Computed values

- cubic MgPd4Ga3 (Im-3m, cubic): r²SCAN volumetric mass density 9.33 g/cm3, formation energy with respect to competing phases 32 meV atom⁻¹, crystal binding energy relative to isolated atoms 3.98 eV/atom, N(EF) 0.38 per eV per atom
- rhombohedral LaIn3O6 (R-3, rhombohedral): r²SCAN average volume per atom 15.5 Å^3/atom
- tetragonal NaSr2SbO (P4/mmm, tetragonal): G₀W₀@r2SCAN (with r2SCAN's spin-orbit coupling added) calculated spin-orbit-corrected G0W0 minimum direct gap 1.45 eV, calculated G0W0+SOC direct–fundamental gap difference 0.00 eV
- rhombohedral lead titanium oxide (PbTiO3) (R3m, rhombohedral): r²SCAN electron effective mass 2.18 m₀
- monoclinic CsAuSe3 (C2/c, monoclinic): r2SCAN+rVV10 average volume per atom 31.1 Å^3/atom [lab value: volume 31.67 Å³/atom (diffraction)]
- orthorhombic Li2BeCl4 (Pmn2_1, orthorhombic): r²SCAN (remark: without LO-TO splitting) highest phonon wavenumber at q = 0 (without LO–TO splitting) 565 cm⁻¹
- Th3As4 (I-43d), temperature: 600, bands: hse06, carriers: electrons, doping: 19: phonons at Γ and the response to a field (r2SCAN) static dielectric constant εs (AMSET input) 34.1, effective polar phonon energy 24 meV
- hexagonal TlAuTe (P6_3/mmc, hexagonal): r2SCAN+rVV10 E_form -0.19 eV/atom
- orthorhombic calcium dibromide: r²SCAN E_form -2.31 eV/atom [lab value: formation enthalpy -682.8 kJ/mol]
- monoclinic Ba3B2Se6 (C2/c, monoclinic): r2SCAN+rVV10 E_form -1.40 eV/atom
- cubic scandium(III) fluoride (ScF3) (Pm-3m, cubic): r2SCAN+D4 volumetric mass density 2.60 g/cm3, formation energy with respect to competing phases -4225 meV atom⁻¹ [lab value: density 2.5 g/cm³]
- tetragonal CdZr(AsO4)2 (I-4m2, tetragonal): HSE06 with spin-orbit coupling conduction-band-edge spin splitting calculated with HSE06 0.000 meV, HSE06 band gap including spin-orbit coupling 5.29 eV, HSE06 spin splitting at the valence band maximum 1 meV, Rashba spin-orbit coupling parameter at the bottom of the conduction band in HSE06 0.01 eV Å, Rashba parameter at the valence band maximum (HSE06) 0.04 eV Å, Eg^dir − Eg (HSE06+SOC) 0.27 eV
- trigonal CsCoTi2O6 (P-31m, trigonal): r²SCAN E_form -2.62 eV/atom
- Sr5Au4 (P21/c): r2SCAN, for the best-conducting or the mean polarisation lowest plasmon energy for the electric field along the most conductive direction or averaged over directions 2.97 eV
- orthorhombic ordered Na0.2Li0.8I (Cmc2_1, orthorhombic): r2SCAN+rVV10, for one domain at 0 K magnitude of the longitudinal piezoelectric coefficient d33 along c 32.5 pC/N
- monoclinic TiNbS6 (Cm, monoclinic): HSE06 calculated smallest direct band-gap energy Eg,dir 1.11 eV